Calculated properties

At the r2SCAN+rVV10 level, CsRbPaBr6 (space group P-31c) shows a volume of 42.1 Å³/atom. At the r2SCAN+rVV10 level, Ba₂Au₂Bi (space group Immm, orthorhombic) shows a volume of 30.8 Å³/atom. At the r2SCAN+U level, TlNpNbO₆ (space group P3̄1c, trigonal) shows a volume of 17.6 Å³/atom. At the r²SCAN level, Na₆ZnCl₈ (space group Fm3̄m, cubic) shows a volume of 23.0 Å³/atom. At the r2SCAN+rVV10 level, Ba₄PbS₅ (space group I4, tetragonal) shows a volume of 31.5 Å³/atom. According to r2SCAN+rVV10, KPu₄Br₈ (space group R3̄m, rhombohedral) has a volume of 33.5 Å³/atom. According to r2SCAN+rVV10, Na₂PaSb₂Se₆ (space group C2/m, monoclinic) has a volume of 27.9 Å³/atom. According to r²SCAN, ThCr2Si2-type YIr₂Si₂ has a volume of 16.4 Å³/atom. When YIr2Si2 (P4/nmm) is measured, the volume is 16.12 Å³/atom (293 K, diffraction).